{"formula": "F1 Na3 O4 Se1", "sg": "I4/mcm, No. 140", "xc": "CAM-B3LYP", "theoretical lowest direct band-gap energy E_dir [eV]": 8.937}
{"formula": "zircon-type LuVO4", "case": "(001) biaxial strain, ε = +3%", "xc": "PET-MAD-S 1.6 (machine-learned potential)", "E_strained − E_unstrained [meV atom⁻¹]": 16.99, "average in-plane normal stress (+ tensile, − compressive) [GPa]": 6.593}
{"formula": "B1 La1 Pt3", "sg": "P4mm, No. 99", "xc": "DFT (r2SCAN)", "bulk modulus [GPa]": 176}
{"formula": "B20-type MnGe", "case": "(111) biaxial strain, ε = -2%", "xc": "DFT (PBEsol)", "volume per atom [Å³ per atom]": 12.5}
{"formula": "Fe1 Mo1 V6", "sg": "P4/mmm, No. 123", "xc": "SCAN+rVV10", "volume per atom [Å³ per atom]": 12.9}
{"formula": "Ge1 O4 Sr2", "sg": "P21/c, No. 14", "xc": "hybrid DFT (HSE06)", "theoretical lowest direct band-gap energy E_dir [eV]": 5.501}
{"formula": "Ag1 Mo1 Ru5 W1", "sg": "Amm2, No. 38", "case": "(001) biaxial strain, ε = +1.6%", "xc": "DFT (r2SCAN)", "theoretical energy band gap [eV]": 0.00}
{"formula": "C1 Cr4 P3", "sg": "C2, No. 5", "case": "at 4 GPa", "xc": "DFT (r2SCAN)", "lattice constant a [Å]": 8.100, "unit-cell edge length b [Å]": 7.693, "unit cell dimension c [Å]": 5.838, "density [g/cc]": 6.109, "average nearest-neighbor distance ⟨dNN⟩ [Å]": 2.122, "minimum distance from Cr to its nearest neighbors [Å]": 1.997}
{"formula": "Al1 B2 N3", "sg": "C2/m, No. 12", "case": "at 0.5 GPa", "xc": "revTPSS", "remark": "doubtful", "directionally averaged hole effective mass (harmonic mean) [m0]": 1.011}
{"formula": "S8 Ti1 Zr3", "sg": "R-3m, No. 166", "case": "at 3 GPa", "xc": "HSE06+D3", "theoretical lowest direct band-gap energy E_dir [eV]": 0.909}
{"formula": "FeInO4", "sg": "I41md", "xc": "CHGNet 0.3.0 (machine-learned potential)", "volume per atom [Å³ per atom]": 12.0}
{"formula": "Ga1 In3 Te4", "sg": "P3m1, No. 156", "xc": "r2SCAN+D3(BJ)", "electron effective mass m* [m0]": 0.10}
{"formula": "Hg1 S2 Se3 Zn4", "sg": "R3m, No. 160", "case": "(10-10) biaxial strain, ε = -2.4%", "xc": "SevenNet-l3i5 (machine-learned potential)", "volume per atom [Å³ per atom]": 23.0}
{"formula": "MnP-type MoAs", "sg": "Pnma", "case": "+2% biaxial strain in the (001) plane, other dimensions held", "xc": "DFT (LDA)", "average DOS within approximately ±0.2 eV of the Fermi level [states/eV per atom]": 0.652}
{"formula": "Au1 Ni1 S2", "sg": "P63/mmc, No. 194", "xc": "RPA@r2SCAN", "total energy with respect to the C2/c structure [meV atom⁻¹]": -15.75}
{"formula": "Cd1 S2 Se4 Zn5", "sg": "P1, No. 1", "xc": "DFT (LDA)", "theoretical lowest direct band-gap energy E_dir [eV]": 1.305}
{"formula": "Co3 Cu1 Mo3", "sg": "R3m, No. 160", "case": "at 16 GPa", "xc": "PBEsol+DMFT", "theoretical energy band gap [eV]": 0.00}
{"formula": "Ca1 Fe2 Si2", "sg": "I4/mmm, No. 139", "xc": "DFT (LDA)", "magnetic moment per atom [Bohr magnetons per atom]": 0.00}
{"formula": "Hf1 O9 Pb3 Ti2", "sg": "Pm, No. 6", "xc": "DFT (PBEsol)", "theoretical lowest direct band-gap energy E_dir [eV]": 2.167}
{"formula": "O4 P1 Y1", "sg": "P6222, No. 180", "xc": "DFT (PBEsol)", "electron effective mass m* [m0]": 0.62}
{"formula": "CaWMnP2", "sg": "I-4m2", "xc": "MVS", "magnetic moment per atom [Bohr magnetons per atom]": 0.62}
{"formula": "Fe2 Mn1 Si3", "sg": "Cmmm, No. 65", "xc": "DFT (PBEsol)", "magnetic moment per atom [Bohr magnetons per atom]": 0.67}
{"formula": "Ag1 N1 O1 Si1", "sg": "Cmcm, No. 63", "xc": "hybrid DFT (HSE06)", "theoretical energy band gap [eV]": 0.00}
{"formula": "Br4 Ge1", "sg": "I-42m, No. 121", "case": "at 6 GPa", "xc": "rVV10", "remark": "doubtful", "directionally averaged hole effective mass (harmonic mean) [m0]": 0.550}
{"formula": "Br3 I3 K2 S1", "sg": "Fmm2, No. 42", "xc": "rMS-RPBEl", "electron effective mass m* [m0]": 0.32}
{"formula": "Ag1 Co1 W2", "sg": "Pmm2, No. 25", "case": "at 8 GPa", "xc": "MACE-MPA-0 (machine-learned potential)", "volume per atom [Å³ per atom]": 14.4}
{"formula": "Pb2 S1 Sn4 Te5", "sg": "P3m1, No. 156", "xc": "DFT (LDA)", "theoretical energy band gap [eV]": 0.20}
{"formula": "As1 S1", "sg": "C2/c, No. 15", "experiment": "As1 S1 (P21/c): band gap 2.4 eV (single crystal, photoconductivity threshold)", "xc": "rev-vdW-DF2", "theoretical energy band gap [eV]": 1.31}
{"formula": "Cd2 S1 Se2 Sn1", "sg": "P-3m1, No. 164", "xc": "DFT (LDA)", "volume per atom [Å³ per atom]": 21.9}
{"formula": "MnZr3O8", "sg": "R-3m", "xc": "hybrid DFT (HSE06)", "largest atomic spin magnetic moment [Bohr magnetons]": 3.124, "median energy of optical excitations [eV]": 7.811}
{"formula": "Br1 La1 Ni1 O6", "sg": "P312, No. 149", "case": "same cell size and shape as LaNiO6I", "xc": "CHGNet 0.3.0 (machine-learned potential)", "polycrystalline shear modulus in the Voigt-Reuss-Hill approximation [GPa]": 30.40, "VRH-averaged elastic modulus E [GPa]": 80.96, "C11 [GPa]": 128.8, "C12 [GPa]": 64.50, "C13 [GPa]": 52.95, "C33 [GPa]": 124.4}
{"formula": "Fe1 H1 O1 Se1", "sg": "Pm, No. 6", "case": "(010) biaxial strain, ε = -3%", "xc": "DFT (PBEsol)", "remark": "doubtful", "electron spin polarization in an energy window around EF [%]": -19.58}